DFT results

rhombohedral Sr2AsBr (R-3m, rhombohedral)
functional: PET-MAD-S 1.6 (machine-learned potential)
elastic stiffness c44: 19.61 GPa
Poisson's ratio (Voigt–Reuss–Hill average): 0.232
longitudinal acoustic velocity (polycrystalline average): 3.692 km s⁻¹
transverse acoustic velocity vT in polycrystalline form: 2.182 km s⁻¹
elastic Debye temperature θD: 224.3 K

InAl2As2Sb (I-4m2)
functional: PET-OMAD-S (machine-learned potential)
elastic stiffness c44: 37.86 GPa
Poisson's ratio (Voigt–Reuss–Hill average): 0.282
calculated Vickers hardness (empirical relation): 4.367 GPa
longitudinal acoustic velocity (polycrystalline average): 4.559 km s⁻¹
transverse acoustic velocity vT in polycrystalline form: 2.514 km s⁻¹
elastic Debye temperature θD: 279.3 K

zincblende zinc sulphide
functional: PBEsol
elastic stiffness c44: 48.37 GPa
Poisson's ratio (Voigt–Reuss–Hill average): 0.311
longitudinal acoustic velocity (polycrystalline average): 5.461 km s⁻¹
transverse acoustic velocity vT in polycrystalline form: 2.859 km s⁻¹
elastic Debye temperature θD: 355.9 K
lab value: C44 45 GPa (cubic, single crystal, 298 K, adiabatic), Poisson's ratio 0.29 (sphalerite, CVD material), longitudinal speed of sound 5.51 km/s (β), transverse speed of sound 2.56 km/s (sphalerite, mean value for mineral), Debye temperature 340 K (β (cubic), single crystal)

B2 HfRu (Pm-3m)
functional: PBEsol
elastic stiffness c44: 85.52 GPa
Poisson's ratio (Voigt–Reuss–Hill average): 0.290
longitudinal acoustic velocity (polycrystalline average): 5.027 km s⁻¹
transverse acoustic velocity vT in polycrystalline form: 2.733 km s⁻¹
elastic Debye temperature θD: 357.0 K

CsCl-type nickel monoaluminide, pressurized to 7.5 GPa
functional: PBEsol
elastic stiffness c44: 146.8 GPa
Poisson's ratio (Voigt–Reuss–Hill average): 0.312
longitudinal acoustic velocity (polycrystalline average): 7.163 km s⁻¹
transverse acoustic velocity vT in polycrystalline form: 3.747 km s⁻¹
elastic Debye temperature θD: 556.6 K
lab value: NiAl (B2, Pm-3m) at ambient pressure: C44 112 GPa (single crystal, 298 K); NiAl (Pm-3m) at ambient pressure: Poisson's ratio 0.307

trigonal Ti-Mo compound TiMo2 (P-3m1, trigonal)
functional: MACE-MPA-0 (machine-learned potential)
elastic stiffness c44: 99.24 GPa
Poisson's ratio (Voigt–Reuss–Hill average): 0.343
longitudinal acoustic velocity (polycrystalline average): 6.066 km s⁻¹
transverse acoustic velocity vT in polycrystalline form: 2.963 km s⁻¹
elastic Debye temperature θD: 394.5 K

hexagonal tantalum vanadium molybdenum phosphide TaVMoP3 (P-6, hexagonal)
functional: PET-OMAD-S (machine-learned potential)
elastic stiffness c44: 190.8 GPa
Poisson's ratio (Voigt–Reuss–Hill average): 0.245
longitudinal acoustic velocity (polycrystalline average): 6.603 km s⁻¹
transverse acoustic velocity vT in polycrystalline form: 3.839 km s⁻¹
elastic Debye temperature θD: 524.5 K

cubic Y-Au compound YAu (Pm-3m, cubic), fixed YCu cell
functional: PBEsol
elastic stiffness c44: 56.10 GPa
Drude ħω_p (rms average over x, y and z): 5.966 eV
ρ × λ (directional average): 9.763 10⁻¹⁶ Ω m²
Poisson's ratio (Voigt–Reuss–Hill average): 0.377
longitudinal acoustic velocity (polycrystalline average): 4.153 km s⁻¹
transverse acoustic velocity vT in polycrystalline form: 1.845 km s⁻¹

rhombohedral InBNAs (R3m, rhombohedral)
functional: PET-OMAD-S (machine-learned potential)
elastic stiffness c44: 42.01 GPa
Poisson's ratio (Voigt–Reuss–Hill average): 0.276
longitudinal acoustic velocity (polycrystalline average): 5.728 km s⁻¹
transverse acoustic velocity vT in polycrystalline form: 3.184 km s⁻¹
elastic Debye temperature θD: 430.2 K

tetragonal Ir-Ag-Cu compound IrAgCu2 (P4/mmm, tetragonal)
functional: r²SCAN
elastic stiffness c44: 102.7 GPa
Drude ħω_p (rms average over x, y and z): 6.337 eV
intraband plasma energy for polarisation parallel to the basal plane: 6.410 eV
c-axis Drude plasma frequency: 6.189 eV
ρ × λ (directional average): 7.744 10⁻¹⁶ Ω m²
(ρλ)_ab: 7.726 10⁻¹⁶ Ω m²

rutile germania
functional: PET-OMAD-S (machine-learned potential)
elastic stiffness c44: 145.6 GPa
Poisson's ratio (Voigt–Reuss–Hill average): 0.262
longitudinal acoustic velocity (polycrystalline average): 8.061 km s⁻¹
transverse acoustic velocity vT in polycrystalline form: 4.577 km s⁻¹
elastic Debye temperature θD: 717.4 K
lab value: C44 161.5 GPa (single crystal, ultrasonics), Poisson's ratio 0.26 (tetragonal), longitudinal speed of sound 8.56 km/s (rutile, 298 K), transverse speed of sound 4.9 km/s (rutile, 298 K), Debye temperature 870 K (tetragonal)

zinc-blende BP (F-43m)
functional: PBEsol
elastic stiffness c44: 187.6 GPa
Poisson's ratio (Voigt–Reuss–Hill average): 0.135
calculated Vickers hardness (empirical relation): 24.66 GPa
longitudinal acoustic velocity (polycrystalline average): 11.35 km s⁻¹
transverse acoustic velocity vT in polycrystalline form: 7.372 km s⁻¹
elastic Debye temperature θD: 1065 K
lab value: C44 190 GPa (single crystal, picosecond interferometry at room temperature), Poisson's ratio 0.15 (polycrystal, derived from nanoindentation modulus and X-ray bulk modulus), Vickers hardness 28 GPa (polycrystal, load 10 N, Vickers microhardness), Debye temperature 1025 K (zincblende)

NbWMo2 (Fm-3m)
functional: r²SCAN
elastic stiffness c44: 95.12 GPa
Drude ħω_p (rms average over x, y and z): 7.590 eV
ρ × λ (directional average): 7.504 10⁻¹⁶ Ω m²
Poisson's ratio (Voigt–Reuss–Hill average): 0.305
longitudinal acoustic velocity (polycrystalline average): 5.896 km s⁻¹
transverse acoustic velocity vT in polycrystalline form: 3.125 km s⁻¹

rocksalt titanium mononitride
functional: optB88-vdW
elastic stiffness c44: 164.0 GPa
Poisson's ratio (Voigt–Reuss–Hill average): 0.228
longitudinal acoustic velocity (polycrystalline average): 9.937 km s⁻¹
transverse acoustic velocity vT in polycrystalline form: 5.901 km s⁻¹
elastic Debye temperature θD: 915.3 K
lab value: C44 163 GPa (cubic), Poisson's ratio 0.19 (cubic), longitudinal speed of sound 9.4 km/s (Brillouin scattering), transverse speed of sound 5.72 km/s (Brillouin scattering), Debye temperature 636 K (rock-salt (B1))

cubic Ru-W-Mo compound RuWMo2 (Fm-3m, cubic)
functional: PBEsol
elastic stiffness c44: 117.6 GPa
Drude ħω_p (rms average over x, y and z): 7.386 eV
ρ × λ (directional average): 4.894 10⁻¹⁶ Ω m²
Poisson's ratio (Voigt–Reuss–Hill average): 0.353
longitudinal acoustic velocity (polycrystalline average): 5.689 km s⁻¹
transverse acoustic velocity vT in polycrystalline form: 2.714 km s⁻¹

cubic lanthanum dihydride
functional: r²SCAN
elastic stiffness c44: 51.51 GPa
Drude ħω_p (rms average over x, y and z): 3.966 eV
ρ × λ (directional average): 17.41 10⁻¹⁶ Ω m²
Poisson's ratio (Voigt–Reuss–Hill average): 0.258
longitudinal acoustic velocity (polycrystalline average): 4.694 km s⁻¹
transverse acoustic velocity vT in polycrystalline form: 2.680 km s⁻¹
lab value: LaH2 (Fm-3m): plasma energy 3.88 eV (film, ellipsometry)

tetragonal zirconium hafnium oxide ZrHfO4 (I41/a, tetragonal)
functional: PET-OMAD-S (machine-learned potential)
elastic stiffness c44: 34.97 GPa
Poisson's ratio (Voigt–Reuss–Hill average): 0.315
longitudinal acoustic velocity (polycrystalline average): 5.812 km s⁻¹
transverse acoustic velocity vT in polycrystalline form: 3.019 km s⁻¹
elastic Debye temperature θD: 452.6 K

TaRhCo2 (P4/mmm)
functional: PET-OMat-S (machine-learned potential)
elastic stiffness c44: 178.9 GPa
Poisson's ratio (Voigt–Reuss–Hill average): 0.264
longitudinal acoustic velocity (polycrystalline average): 5.716 km s⁻¹
transverse acoustic velocity vT in polycrystalline form: 3.238 km s⁻¹
elastic Debye temperature θD: 456.0 K

NaI (Fm-3m)
functional: PBEsol
elastic stiffness c44: 6.84 GPa
Poisson's ratio (Voigt–Reuss–Hill average): 0.273
longitudinal acoustic velocity (polycrystalline average): 2.808 km s⁻¹
transverse acoustic velocity vT in polycrystalline form: 1.568 km s⁻¹
elastic Debye temperature θD: 162.6 K
lab value: C44 7.37 GPa (single crystal, 293 K, ultrasonic), Poisson's ratio 0.272 (isotropic average of measured elastic constants), longitudinal speed of sound 2.731 km/s (NaCl structure, polycrystal, derived from elastic constants and density, VRH average), transverse speed of sound 1.518 km/s (NaCl structure, polycrystal, derived from elastic constants and density, VRH average), Debye temperature 156.1 K (NaCl structure, from elastic constants, zero pressure)

alpha-alane
functional: PET-OMAD-S (machine-learned potential)
elastic stiffness c44: 17.27 GPa
Poisson's ratio (Voigt–Reuss–Hill average): 0.221
longitudinal acoustic velocity (polycrystalline average): 6.482 km s⁻¹
transverse acoustic velocity vT in polycrystalline form: 3.878 km s⁻¹
elastic Debye temperature θD: 637.7 K

B2 ScCd (Pm-3m)
functional: PBEsol
elastic stiffness c44: 63.52 GPa
Poisson's ratio (Voigt–Reuss–Hill average): 0.293
longitudinal acoustic velocity (polycrystalline average): 4.503 km s⁻¹
transverse acoustic velocity vT in polycrystalline form: 2.435 km s⁻¹
elastic Debye temperature θD: 292.2 K

AlB2-type hafnium diboride, pressurized to 5 GPa
functional: PET-OMAD-S (machine-learned potential)
elastic stiffness c44: 236.2 GPa
Poisson's ratio (Voigt–Reuss–Hill average): 0.153
longitudinal acoustic velocity (polycrystalline average): 6.758 km s⁻¹
transverse acoustic velocity vT in polycrystalline form: 4.327 km s⁻¹
elastic Debye temperature θD: 667.1 K
lab value: HfB2 (P6/mmm) at ambient pressure: Poisson's ratio 0.12 (298 K), Debye temperature 550 K

trigonal scandium gallium aluminum nitride ScGaAlN3 (P3m1, trigonal)
functional: MACE-MPA-0 (machine-learned potential)
elastic stiffness c44: 97.50 GPa
Poisson's ratio (Voigt–Reuss–Hill average): 0.285
longitudinal acoustic velocity (polycrystalline average): 8.575 km s⁻¹
transverse acoustic velocity vT in polycrystalline form: 4.705 km s⁻¹
elastic Debye temperature θD: 726.4 K

α-KHF2 (I4/mcm)
functional: PBEsol
elastic stiffness c44: 11.19 GPa
Poisson's ratio (Voigt–Reuss–Hill average): 0.280
longitudinal acoustic velocity (polycrystalline average): 4.487 km s⁻¹
transverse acoustic velocity vT in polycrystalline form: 2.480 km s⁻¹
elastic Debye temperature θD: 347.5 K